* orthorhombic LaCu2GeN [Cmcm, #63]: r2SCAN V/N 15.5 Å³ per atom
* triclinic C7H4O2ClF [P-1, #2]: r2SCAN+rVV10 V/N 10.5 Å³ per atom; vs experiment: volume 11.02 Å³/atom (100 K, diffraction)
* orthorhombic Y5Co5In [Cmcm, #63]: r2SCAN V/N 20.6 Å³ per atom
* orthorhombic WNi2Pd5 [Pbam, #55]: r2SCAN V/N 13.9 Å³ per atom